Computed values

Ra2AcTaO6 in R-3 by DFT-HSE06 → calculated band gap 5.14 eV
FeSnSe2 in Pmmn by DFT-HSE06 → calculated band gap 0.39 eV
KNa2Ag3P2 in R-3m by DFT-HSE06 → calculated band gap 1.14 eV
K2GeAs2 in Ibam by DD-r²SCANH with spin-orbit coupling → calculated band gap 1.96 eV
Na3Pb2Cl7 in C2/m by DFT-HSE06 → calculated band gap 4.96 eV
6R-PbI2 by DFT-HSE06 → calculated band gap 2.91 eV [experiment: PbI2 (2H, P-3m1): band gap = 2.53 eV]
LaAuO3 in Pnma by DFT-HSE06 → calculated band gap 2.58 eV
RbHgBr in P4/nmm by DFT-HSE06 → calculated band gap 4.25 eV
Hf3SiO8 in Cm by DD-r²SCANH with spin-orbit coupling → calculated band gap 7.21 eV
CsScPb in P4/nmm by DFT-r2SCAN → calculated band gap 0.81 eV
BaMoCoAs2 in I-4m2 by DFT-r2SCAN → calculated band gap 0.00 eV
KCaH3 in Pm-3m by HSE06+D3 → calculated band gap 4.48 eV
NaLi(N3)2 in C2/m by DD-r²SCANH → calculated band gap 7.33 eV
Y2Cu6Zn11 in R-3m by DFT-r2SCAN → calculated band gap 0.00 eV
SrHgGeSe4 in Ama2 by DFT-HSE06 → calculated band gap 2.06 eV [experiment: band gap = 2.42 eV (powder)]
HfSiTe4 in Cmc21 by DFT-HSE06 → calculated band gap 0.85 eV
WOCl3 in Imm2 by DFT-HSE06 → calculated band gap 1.39 eV
Cs2SrPbF6 in Pc by DFT-r2SCAN → calculated band gap 4.50 eV
tetragonal RbCrF3 perovskite by DFT-HSE06 → calculated band gap 3.92 eV
ThCTe in C2/m by vdW-DF3-opt2 → calculated band gap 0.00 eV
Cs2AgAuS2 in C2/m by r²SCAN+rVV10 → calculated band gap 2.19 eV
Hg3AsS4Cl in P63mc by DFT-HSE06 → calculated band gap 2.21 eV [experiment: optical gap = 2.41 eV (taken as an indirect gap, at room temperature, from a Tauc plot of absorption, on a single crystal)]
Mn3As2 in Pn-3m by DFT-HSE06 → calculated band gap 1.52 eV
RbNbWO6 in Cc by DD-r²SCANH with spin-orbit coupling → calculated band gap 5.33 eV